Calculated properties

Q: What does GGA-PBEsol give for intermetallic LaTiAl₄ (P6/mmm) (+1.5% axial strain in the [112̄0] direction) (remark: without LO-TO splitting)?
A: The highest-frequency Γ mode without LO–TO splitting is 370 cm^-1.

Q: What does PET-OMat-S (machine-learned potential) give for Zn₆SeS₂Te₃ (P31m) (+1.6% biaxial (0001) strain at constant perpendicular cell length) (remark: without LO-TO splitting)?
A: The highest-frequency Γ mode without LO–TO splitting is 269 cm^-1.

Q: What does GGA-PBEsol give for Sc3InAlN5 (Cm) (on the lattice of Sc3GaAlN5) (remark: without LO-TO splitting)?
A: The highest-frequency Γ mode without LO–TO splitting is 682 cm^-1.

Task: estimate the CHGNet 0.3.0 (machine-learned potential) result for hcp nickel (-2.4% biaxial (112̄0) strain at constant perpendicular cell length) (remark: without LO-TO splitting).
Answer: highest-frequency Γ mode without LO–TO splitting 325 cm^-1

Task: estimate the Tersoff (force field) result for ordered Ge₀.₇₅Si₀.₂₅ (R3m) ((0001) biaxial strain, ε = -2.25%) (remark: without LO-TO splitting).
Answer: highest-frequency Γ mode without LO–TO splitting 451 cm^-1

Q: What does LDA give for CdI2-type tin diselenide (-1.5% biaxial (0001) strain at constant perpendicular cell length) (remark: without LO-TO splitting)?
A: The highest-frequency Γ mode without LO–TO splitting is 252 cm^-1.

Q: What does PET-MAD-S 1.6 (machine-learned potential) give for NaAg4I5 (C2/m) (remark: without LO-TO splitting)?
A: The highest-frequency Γ mode without LO–TO splitting is 145 cm^-1.

Task: estimate the GGA-PBE result for AlB2-type YB2 (P6/mmm) (+2% biaxial strain in the (0001) plane, other dimensions held) (remark: without LO-TO splitting).
Answer: highest-frequency Γ mode without LO–TO splitting 567 cm^-1

Q: What does LDA give for gamma-zirconium monohydride (at 12 gigapascals) (remark: without LO-TO splitting)?
A: The highest-frequency Γ mode without LO–TO splitting is 1524 cm^-1.

Q: What does GGA-PBE give for wurtzite InN (P63mc) (remark: without LO-TO splitting)?
A: The highest-frequency Γ mode without LO–TO splitting is 538 cm^-1.
In the lab, InN (F-43m) shows a highest zone-centre phonon of 457 cm⁻¹ (film, Raman scattering).

Q: What does r2SCAN+D4 give for ordered CdSe₀.₇₅S₀.₂₅ (P4̄3m) (remark: without LO-TO splitting)?
A: The highest-frequency Γ mode without LO–TO splitting is 259 cm^-1.

Q: What does GGA-PBEsol give for ordered Sn₀.₅Ge₀.₂₅Si₀.₂₅ (P4̄m2) (remark: without LO-TO splitting)?
A: The highest-frequency Γ mode without LO–TO splitting is 324 cm^-1.

Task: estimate the GFN1-xTB (tight binding) result for zinc-blende AlAs (F-43m) (+1% biaxial strain in the (001) plane) (remark: without LO-TO splitting).
Answer: highest-frequency Γ mode without LO–TO splitting 333 cm^-1
When unstrained AlAs (zinc blende, F-43m) is measured, the highest zone-centre phonon is 363 cm⁻¹ (Raman).

Task: estimate the PET-OMat-S (machine-learned potential) result for La2CuVO6 (P4/mmm) (remark: without LO-TO splitting).
Answer: highest-frequency Γ mode without LO–TO splitting 622 cm^-1

Q: What does r²SCAN give for MgTaNbO6 (P-421m) (-2.4% uniaxial strain along [001], other dimensions held) (remark: without LO-TO splitting)?
A: The highest-frequency Γ mode without LO–TO splitting is 900 cm^-1.

Q: What does PET-MAD-S 1.6 (machine-learned potential) give for Hg5Zn3S4Se4 (Cm) (remark: without LO-TO splitting)?
A: The highest-frequency Γ mode without LO–TO splitting is 294 cm^-1.

Task: estimate the r2SCAN+D3(BJ) result for antifluorite Li2Te (Fm-3m) (remark: without LO-TO splitting).
Answer: highest-frequency Γ mode without LO–TO splitting 314 cm^-1

Q: What does GGA-PBEsol give for L10 CuNi (P4/mmm) (remark: without LO-TO splitting)?
A: The highest-frequency Γ mode without LO–TO splitting is 294 cm^-1.

Task: estimate the MACE-MPA-0 (machine-learned potential) result for the palladium platinum telluride PdPtTe₂ (P3̄m1) (remark: without LO-TO splitting).
Answer: highest-frequency Γ mode without LO–TO splitting 139 cm^-1

Task: estimate the PET-OMat-S (machine-learned potential) result for CdZnO2 (R3m) (at 6 GPa) (remark: without LO-TO splitting).
Answer: highest-frequency Γ mode without LO–TO splitting 557 cm^-1

Q: What does MACE-MPA-0 (machine-learned potential) give for Cd2In3ScO8 (R-3m) (remark: without LO-TO splitting)?
A: The highest-frequency Γ mode without LO–TO splitting is 574 cm^-1.

Q: What does MACE-MPA-0 (machine-learned potential) give for the niobium titanium tungsten sulfide Nb₂TiWS₈ (Cm) (remark: without LO-TO splitting)?
A: The highest-frequency Γ mode without LO–TO splitting is 429 cm^-1.

Task: estimate the PET-OMAD-S (machine-learned potential) result for ordered Ta₀.₅Nb₀.₅P (Pm) (remark: without LO-TO splitting).
Answer: highest-frequency Γ mode without LO–TO splitting 423 cm^-1

Q: What does PBE+D3(BJ) give for ordered In₀.₂₅Ga₀.₇₅Te₀.₅Se₀.₅ (P3m1) ((0001) biaxial strain, ε = -0.8%) (remark: without LO-TO splitting)?
A: The highest-frequency Γ mode without LO–TO splitting is 291 cm^-1.